Computed values

At the r²SCAN level, a tetragonal BaNb₃O₉RbTa₂(001) slab (space group P4mm, tetragonal) shows a hydrogen adsorption energy calculated with the r²SCAN functional of 0.08 eV, a sulfur adsorption energy calculated with the r²SCAN functional of -1.07 eV and an E_ads(H) − E_ads(S) (r2SCAN) of 1.15 eV.

At the HSE06 level, rhombohedral O₃Pb₂ (space group R3c, rhombohedral) shows an average volume per atom of 15 A^3/atom. As measured, O3Pb2 (P21/c) has a volume of 15.28 Å³/atom (diffraction).

At the HSE06 level, monoclinic Be₂Se₃TeZn₂ (space group Pc, monoclinic) shows a calculated band gap of 3.2 eV.

At the HSE06 level, monoclinic OsSbSe (space group P2₁/c, monoclinic) shows a calculated band gap of 1.8 eV.

According to r²SCAN+rVV10, tetragonal MoNb₂O₆ (space group P4₂/mnm, tetragonal) has an average volume per atom of 12 A^3/atom.

At the r²SCAN level, the (11-21) surface of TbMgPd (space group P-62m) shows a surface energy γ of 1.1 J m-2.

According to r²SCAN, against HSE06's band edges, a H interstitial (Hᵢ) in triclinic As₇Be₄SbSi₄ (space group P1, triclinic) has a defect donor level below the conduction band edge of 0.87 eV, an acceptor ionization energy of 0.42 eV, a deepest defect level measured from the nearest band edge of 0.42 eV and a H⁺ interstitial formation energy at the valence band edge of 1.54 eV.

At the r²SCAN level, cubic Ba₂MgO₆Te (space group Fm-3m, cubic) shows a Wulff-shape surface energy Σγ_hkl A_hkl/ΣA_hkl of 1.22 J m-2, a percentage of total facet area from the dominant form in the equilibrium morphology of 50 %, a flatness of the Wulff construction of 1, an elongation of the equilibrium crystal habit of 1, an equilibrium morphology sphericity of 0.97 and an E_f of a 5 nm nanoparticle of -2.394 eV/atom.